In the lab, Al0.5Ga1.5O3 (alloy, monoclinic beta, C2/m) shows a band gap of 5.15 eV (film, XPS energy loss onset).
Task: estimate the r2SCANh result for Ge substituting for Ga (site 2 of 3) in Ga3AlO6 [R3] (16.7% Ge).
Answer: calculated largest Eg near the Fermi energy 2.882 eV, calculated HOMO-LUMO gap 0.370 eV, net spin magnetisation per cell 1 μ_B and largest atomic spin magnetic moment 0.212 μ_B

Task: estimate the DFT-PBE result for Pb2CGe [R3m].
Answer: electronic density of states near the Fermi level (within about 0.4 eV) 0.302 states/eV per atom

Task: estimate the DFT-PBEsol result for V2W3 [C2/m].
Answer: a-axis length 12.60 Å, unit-cell parameter b 4.352 Å, cell length c 2.699 Å, density 14.81 g/cm3, nearest-neighbor distance averaged over all atoms 2.610 Å and conventional unit cell angle β 98.08 °

Q: What does DFT-PBE give for the GaAl₂As₃ (010) surface [Imm2] (6.1 Å film)?
A: The ionization energy is 5.17 eV.

Q: What does r2SCAN+rVV10 give for a neutral O monovacancy (site 2 of 2) in h-WO₃ [P6/mmm] (24-atom cell, W-rich)?
A: The defect formation energy is 1.46 eV.

Experimentally, BN (cubic, F-43m) has an electron affinity of -0.3 eV.
Q: What does DFT-PBEsol give for the wurtzite BN (112̄0) surface (5.1 Å film)?
A: The electron affinity is 2.78 eV.

Q: What does PBEsol0 give for a Bi dopant on a Te site in HgTe [F4̄3m] (12.5% Bi) (remark: doubtful: the k-mesh, or the interpolation on it, may be too coarse)?
A: The calculated HOMO-LUMO gap is 0.000 eV, the net spin magnetisation per cell is 0.500 μ_B and the largest atomic spin magnetic moment is 0.130 μ_B.

Q: What does DFT (r2SCAN) give for O substituting for N (site 2 of 7) in Y3Sc2Al2N7 [R3m] (1 in 21)?
A: The a-axis length is 3.229 Å, the cell length c is 55.22 Å, the average distance from the dopant site to its 6 nearest neighbors is 2.312 Å and the relative change in mean atomic volume is -0.053 %.